DFT results

r2SCAN predicts that B3Fe5Mn [No. 21] has a cell volume per atom of 9.3 A^3/atom.

r2SCAN predicts that Mo2N3Sc [No. 43] has a calculated density of 7.40 g/cc, an E_compound − E_competing phases of 11 meV/atom and a cohesive energy Ec of 6.02 eV per atom.

r2SCAN+U gives Cs2F6FeTl [No. 225] a calculated smallest direct gap of 2.99 eV.

HSE06 predicts that BiFeO3 [P21] has a cell volume per atom of 13.7 A^3/atom. As measured, BiFeO3 (R3c) has a volume of 12.47 Å³/atom (295 K, diffraction).

rev-vdW-DF2 gives BiCl8Sb [No. 14] an enthalpy of formation of -0.91 eV per atom.

r2SCAN predicts that AgK5S2(114) [No. 140] has an E_surf of 0.21 J/m^2.

r2SCAN gives Zr3Fe2CoSn3 [P-62m] a cell volume per atom of 17.9 A^3/atom.

r2SCAN+U gives MoBO3 [R-3c] a largest atomic magnetic moment of 1.82 Bohr magnetons, a Js of 0.00 T and a ferromagnetic stabilization energy relative to the lowest competing magnetic order of -8.9 meV per magnetic atom.

r2SCAN gives MnNb2(105) [No. 139] (no spin) a work function of 4.05 eV.

r2SCAN predicts that CaCuMnSe4Zn [No. 8] has a calculated density of 4.85 g/cc, an E_compound − E_competing phases of 34 meV/atom, a cohesive energy Ec of 3.65 eV per atom and a density of states at the Fermi energy of 0.13 per eV per atom.

r2SCAN+U gives TiVO3 [Pnma] an enthalpy of formation of -2.76 eV per atom.

r2SCAN+U+rVV10 predicts that Mo2O6Sn [No. 15] has a cell volume per atom of 12.4 A^3/atom.

r2SCAN+U gives Cl7Fe2Fr [No. 13] a calculated density of 3.46 g/cc and an E_compound − E_competing phases of 20 meV/atom.

r2SCAN gives LaMgNiN3 [P-1] an enthalpy of formation of -0.73 eV per atom.

r2SCAN predicts that B3Co4Fe3(10-12) [No. 186] has an E_surf of 2.52 J/m^2.

r2SCAN+rVV10 gives La4NiSb5 [P1] an enthalpy of formation of -0.97 eV per atom.

r2SCAN predicts that Cs10MoAs14O2S2I2 [P1] has a magnetic moment per atom of 0.00 Bohr magnetons per atom.

r2SCAN gives AuF3Zn [No. 131] a calculated VBM–CBM gap of 1.63 eV.

r2SCAN gives LiAl(SeO4)2 [C2/m] an enthalpy of formation of -1.45 eV per atom.

r2SCAN gives AgCs2I(211) [No. 225] an E_surf of 0.15 J/m^2.

r2SCAN+rVV10 gives F13Ge2Sc2Te [No. 14] a magnetic moment per atom of 0.00 Bohr magnetons per atom.

HSE06 fit to orders gives LiNbO3-type FeInO3 (transition: Néel) a MFA antiferromagnetic ordering temperature T_N by total-energy mapping with the HSE06 hybrid functional of 568 K, a Weiss temperature θ from exchange constants fitted to HSE06 spin-configuration energies of -611 K, a width of the magnon spectrum from mapping HSE06 energies of magnetic orders onto a spin model of 59 meV and a magnon speed from a fit to HSE06 energies of magnetic configurations of 20.9 km/s.

r2SCAN+DMFT at 600 K with a fixed double counting, paramagnetic predicts that BiCrNd3Tb3Te [No. 174] (double counting: fixed, bands: r2scan, kelvin: 600) (remark: 4f levels left out; 4f moments left out) has an energy gap from paramagnetic DMFT of 0.0 eV, a DMFT mass enhancement 1/Z of 1.24, a DMFT electronic specific heat coefficient per formula unit of 27.0 mJ/(mol K²), a largest persistent on-site moment along one axis in the paramagnetic DMFT solution of 1.12 Bohr magnetons and a largest equal-time local moment along one axis in DMFT of 2.50 Bohr magnetons.

r2SCAN+rVV10 predicts that AsIn5P4 [No. 4] has a calculated density of 4.94 g/cc, an E_compound − E_competing phases of 6 meV/atom and a cohesive energy Ec of 3.40 eV per atom.

r2SCAN+U predicts that molybdenum(IV) oxide (MoO2) [No. 60] has a calculated density of 6.14 g/cc and a density of states at the Fermi energy of 0.043 per eV per atom. In the lab, MoO2 (distorted rutile, P21/c) shows a density of 6.47 g/cm³.

r2SCAN gives the (110) face of tellurium(VI) oxide (TeO3) [No. 15] an E_surf of 0.35 J/m^2.

r2SCAN gives CoPdS2 [No. 47] a calculated density of 5.40 g/cc, an E_compound − E_competing phases of 133 meV/atom, a cohesive energy Ec of 4.04 eV per atom and a density of states at the Fermi energy of 0.06 per eV per atom.

r2SCAN+rVV10 gives cinnabar (mercury(II) sulfide) a calculated density of 8.11 g/cc and a cohesive energy Ec of 2.15 eV per atom. In the lab, it shows a density of 8.1 g/cm³ (alpha, 298 K). In the lab, HgS (phase not stated) shows a cohesive energy of 391 kJ/mol (heats of formation).

HSE06 gives CoLi2O12P4 [No. 13] (element: Li) a mean binding energy Eb of the Li atoms of 5.14 eV, an average voltage for full Li extraction of 5.14 V, a volume change upon lithium uptake relative to the lithium-free structure of 4.1 %, an E_hull of the fully Li-depleted phase (that phase excluded from the hull) of 88 meV/atom and a calculated electronic band gap of the fully Li-deintercalated structure of 3.07 eV.

r2SCAN predicts that Ba14I14P6Rb6S [No. 147] has a cell volume per atom of 43.8 A^3/atom.

r2SCAN+U predicts that Fe8O16Ti3 [No. 122] has a largest atomic magnetic moment of 3.85 Bohr magnetons, a Js of 0.00 T and a ferromagnetic stabilization energy relative to the lowest competing magnetic order of -44 meV per magnetic atom.

r2SCAN gives Hf2N4Si [No. 164] a magnetic moment per atom of 0.00 Bohr magnetons per atom.